Computed values

Formula & Symmetry & Case & experimental value & Theory & Remark & Result \\
\hline
Al1 Mg1 Y2 & P4/mmm, #123 & - & - & HSE12s & - & K$_0$ 54 GPa \\
Gd1 O2 Rb1 & R-3m, #166 & - & volume 17.79 Å³/atom (diffraction) & DFT (PBEsol) & - & atomic volume 19.9 Å³ per atom \\
Cu3 K1 Se2 & P-3m1, #164 & - & - & DD-r²SCANH & - & computed direct band gap 2.726 eV \\
Pt1 V2 & Fmmm, #69 & - & - & r²SCAN+SOC & - & ΔH$_f$ -0.38 eV atom⁻¹ \\
BiSb3STe5 & Pm & +1.2% uniaxial strain along [001] & - & rev-vdW-DF2 & - & atomic volume 33.1 Å³ per atom \\
Co3 O8 V2 & P-1, #2 & - & - & OFR2 & doubtful: it includes the strain energy of another functional's geometry & ΔH$_f$ -1.71 eV atom⁻¹ \\
Ba1 N8 O1 Si6 & Imm2, #44 & -3.6% biaxial strain in the (001) plane & - & DFT (PBEsol) & - & atomic volume 11.3 Å³ per atom \\
Bi4 Cl4 O1 S1 Se2 & Cm, #8 & +3% uniaxial strain along [001] & - & HSE06+D3(BJ) & - & computed band gap 2.14 eV \\
Ag1 Pd1 Zr4 & P4/mmm, #123 & - & - & DFT (PBEsol) & - & lowest q = 0 optical phonon frequency ν$_{opt}$ (minus sign if imaginary) 79.82 1/cm \\
Mg2YNbO6 & R3 & on the lattice of Mg2ScNbO6 & - & MVS & - & computed band gap 4.39 eV \\
Ba2CrVSO5 & I4mm & - & - & OFR2 & not the ground state & maximum local spin moment 2.656 μ_B \\
Ba3MoO6 & C2/m & - & - & MGGAC & - & computed band gap 2.49 eV \\
Al5 Co1 Ti1 & P4/mmm, #123 & - & - & EAM (force field) & doubtful: it relaxed to a cell whose proportions differ from the given one's by over 8% & Voigt–Reuss–Hill shear modulus 21.22 GPa; Young's modulus E in the Hill approximation 58.34 GPa; elastic constant C$_{11}$ 102.2 GPa; elastic constant C$_{12}$ 69.88 GPa; elastic constant C$_{13}$ 66.70 GPa; elastic constant C$_{33}$ 89.75 GPa \\
Bi1 O10 Ta1 V2 & Amm2, #38 & on the lattice of TaNbV2O10 & - & GW (G0W0 from r²SCAN) & - & computed band gap 2.50 eV \\
ScZrCu4Ga2 & P-6m2 & - & - & MACE-MPA-0 (machine-learned potential) & - & elastic constant C$_{44}$ 54.37 GPa; ν$_{VRH}$ 0.300; v$_L$ (polycrystal) 5.196 km s⁻¹; S-wave velocity of the polycrystalline material 2.777 km s⁻¹; Debye temperature derived from elastic moduli 369.3 K \\
Mo3 Nb1 V2 & C2/m, #12 & - & - & HISS & - & atomic volume 14.9 Å³ per atom \\